Computed values

MnPd$_{7}$ intermetallic (Fm$\bar{3}$m, no. 225), at the lattice parameters of MnFe$_{7}$ / PBEsol (remark: without LO-TO splitting) / highest-frequency Γ mode without LO–TO splitting 482 cm-1
LuInF$_{4}$ (lutetium indium fluoride) (C2/c, no. 15) / PBEsol / formation energy -3.19 eV/atom
Ga$_{4}$InP$_{3}$As$_{2}$ (Imm2, no. 44) / PET-OMAD-S (machine-learned potential) / G$_{VRH}$ 36.51 GPa / Young's modulus (Voigt–Reuss–Hill average) 93.06 GPa / Poisson's ratio (Hill) 0.274 / H$_{V}$ (empirical estimate) 5.514 GPa / longitudinal wave velocity of the polycrystalline aggregate 4.959 km s⁻¹ / polycrystalline shear wave velocity 2.765 km s⁻¹
Sc$_{4}$AuGa$_{3}$ intermetallic (P4/mmm, no. 123) / PET-MAD-S 1.6 (machine-learned potential) / G$_{VRH}$ 28.52 GPa / Young's modulus (Voigt–Reuss–Hill average) 76.45 GPa / elastic constant C$_{11}$ 128.9 GPa / elastic constant C$_{12}$ 38.45 GPa / elastic constant C$_{13}$ 70.61 GPa / elastic constant C$_{33}$ 102.5 GPa
FrNiH (francium nickel hydride) (Cmcm, no. 63) / PBEsol / atomic volume 22.8 Å³/atom
Cu$_{2}$Ba$_{2}$STe$_{2}$ (C2/m, no. 12) / r2SCAN (remark: doubtful) / one-third of the trace of the high-frequency dielectric tensor 7.766 / long-wavelength index of refraction (isotropic average) 2.787
Al$_{2}$InNAs$_{2}$ (P3m1, no. 156), biaxially strained by -1% in the (0001) plane / r2SCAN / strain along the (0001) plane normal 0.502 %
ordered CuAlSe₀.₅S₀.₅Te (C2) / LDA / reciprocal of the direction-averaged inverse hole effective mass 0.294 m0 / enthalpy of mixing ΔH$_{mix}$ from the I212121 end members CuAlSTe and CuAlSeTe -1.873 meV per atom
KSeAsS (Cc, no. 9) / PBE0 / atomic volume 33.1 Å³/atom
Ga$_{4}$NP$_{2}$As (I$\bar{4}$2m, no. 121), under +1.8% shear between [110] and [001] / GFN1-xTB (tight binding) / lowest optical phonon frequency at Γ (imaginary shown as negative) 86.51 cm-1
rock-salt tantalum(IV) carbide (Fm$\bar{3}$m, no. 225), biaxially strained by -1.5% in the (110) plane / PET-OMat-S (machine-learned potential) / atomic volume 11.0 Å³/atom; vs measured: unstrained TaC (Fm-3m): volume = 11.04 Å³/atom (diffraction)
CuRuCo$_{4}$Ni$_{4}$ intermetallic (P2/m, no. 10) / optB88-vdW / D(E) averaged from about 0.4 eV below to about 0.4 eV above E$_{F}$ 1.267 states/eV per atom / DOS spin polarization near E$_{F}$ -42.32 % / largest single-site spin moment (m$_{max}$) 1.621 Bohr magnetons
1T-vanadium(IV) sulfide, under +3.38% shear between [11$\bar{2}$0] and [0001] / r2SCAN / D(E) averaged from about 0.2 eV below to about 0.2 eV above E$_{F}$ 0.337 states/eV per atom / mean Fermi velocity ⟨v$_{F}$⟩ 1.499 10⁵ m/s / DOS spin polarization near E$_{F}$ 69.49 % / largest single-site spin moment (m$_{max}$) 1.092 Bohr magnetons
Sr$_{2}$ZrTiN$_{4}$ (strontium zirconium titanium nitride) (P4mm, no. 99) / TASK (remark: doubtful) / CBM effective mass 0.37 m0
CaPdAl6 (P4/mmm) / LDA / D(E) averaged from about 0.2 eV below to about 0.2 eV above E$_{F}$ 0.293 states/eV per atom
tungsten diphosphide (WP$_{2}$) (Immm, no. 71) / r2SCAN / D(E) averaged from about 0.2 eV below to about 0.2 eV above E$_{F}$ 0.432 states/eV per atom / direction-averaged Drude plasma frequency 4.018 eV / orientation-averaged ρλ product 15.35 10⁻¹⁶ Ω m²
magnesium monoxide (MgO) (R3m, no. 160) / HSE06 / computed direct gap E$_{g}$,dir 5.238 eV; vs measured: MgO (Fm-3m): band gap = 8.0 eV (probably optical gap)
SrCsH$_{2}$F (P4/mmm, no. 123) / LDA / one-third of the trace of the high-frequency dielectric tensor 3.044 / long-wavelength index of refraction (isotropic average) 1.745 / birefringence (n$_{e}$ − n$_{o}$) -0.022
SnSi$_{4}$O$_{9}$ (C2, no. 5) / PBEsol (remark: without LO-TO splitting) / highest-frequency Γ mode without LO–TO splitting 1067 cm-1
Ga$_{2}$La$_{4}$Si$_{3}$Ge$_{3}$ (C2, no. 5) / SevenNet-0 (machine-learned potential) (remark: doubtful: it relaxed to a cell whose proportions differ from the given one's by over 8%) / formation energy -0.72 eV/atom
ZrNb3C4 (Cmmm) / BLYP / atomic volume 12.1 Å³/atom
Ir$_{2}$InPb intermetallic (P4/mmm, no. 123), at the lattice parameters of Ir$_{2}$InGa / MS-PBEl / D(E) averaged from about 0.2 eV below to about 0.2 eV above E$_{F}$ 0.296 states/eV per atom
lanthanum sulfofluoride (LaSF) (R$\bar{3}$m, no. 166) / LC-ωPBE / computed bandgap 8.89 eV; vs measured: LaSF (P4/nmm): band gap = 2.71 eV (powder, diffuse reflectance)
Be5NbO6 (C2/m) / HISS (remark: doubtful: a missing or small moment may come from starting with too little spin, or none) / D(E) averaged from about 0.4 eV below to about 0.4 eV above E$_{F}$ 0.207 states/eV per atom
LuVS4 (C2/c), on the lattice of LuNbS4 / SevenNet-0 (machine-learned potential) (remark: without LO-TO splitting) / highest-frequency Γ mode without LO–TO splitting 402 cm-1
Sr$_{3}$InO (strontium indium oxide) (Pm$\bar{3}$m, no. 221), biaxially strained by +1% in the (001) plane / rev-vdW-DF2 / atomic volume 28.2 Å³/atom
La$_{2}$FeZnO$_{6}$ (lanthanum iron zinc oxide) (R$\bar{3}$, no. 148), pressure: 15 GPa / PBEsol+SOC / magnetic moment per atom 0.20 μ_B/atom
ZnSe (Fm-3m), +2% biaxial strain in the (001) plane / TPSS / atomic volume 19.2 Å³/atom; vs measured: unstrained ZnSe (F-43m): volume = 22.55 Å³/atom (diffraction)
Re$_{5}$Ga intermetallic (Cmmm, no. 65) / HSE06 / computed bandgap 0.00 eV
In$_{5}$N$_{4}$P (R3m, no. 160), pressure: 10 GPa / SevenNet-l3i5 (machine-learned potential) / atomic volume 16.4 Å³/atom
Cd2MgS3 (P63mc) / vdW-DF-cx (remark: doubtful: it includes the strain energy of another functional's geometry) / formation energy -1.00 eV/atom
In$_{5}$As$_{4}$Sb (I$\bar{4}$, no. 82) / PET-OMat-S (machine-learned potential) / formation energy -0.20 eV/atom